formula  symmetry  system  method  cell volume per atom [A^3/atom]  experiment
BaPbZr2O6  Pmm2  +1.5% biaxial strain in the (001) plane  SevenNet-0 (machine-learned potential)  15.6  -
GeTi₃O₈  No. 71  -  PBEsol  10.2  -
L12-ordered Au₃Cu  -  (001) in-plane biaxial strain of +1%  PET-OMat-S (machine-learned potential)  16.5  unstrained Au3Cu (Pm-3m): volume = 15.58 Å³/atom (diffraction)
K4PbTe3  I4/mcm  -  LDA  33.3  -